Calculated properties

According to GGA-PBEsol, CuTi$_2$Ge (No. 123) (biaxial ε$_∥$ = -0.5%, (001) plane) has an average volume per atom of 14 Å3/atom.
According to MACE-MPA-0 (machine-learned potential), TaTiZn (No. 129) has an average volume per atom of 17 Å3/atom.
At the LDA level, ordered In$_{0.5}$Ga$_{0.5}$S (No. 160) (biaxial ε$_∥$ = -3%, (0001) plane) shows an average volume per atom of 22 Å3/atom.
At the r²SCAN level, CoIrF6 (#148) (at a pressure of 3 GPa) shows an average volume per atom of 12 Å3/atom.
At the r²SCAN level, FeSi (Pm-3m) shows an average volume per atom of 10 Å3/atom.
At the GGA-PBEsol level, TaAg$_3$SSe$_3$ (No. 160) (biaxial ε$_∥$ = -0.75%, (0001) plane) shows an average volume per atom of 28 Å3/atom.
In experiments on unstrained CrSi2 (P6422), the volume is 12.02 Å³/atom (diffraction). At the HSE level, CrSi2 (Fddd) (+3% biaxial strain in the (001) plane) shows an average volume per atom of 12 Å3/atom.
According to mBEEF, Ti5MoAu2 (P-4m2) has an average volume per atom of 16 Å3/atom.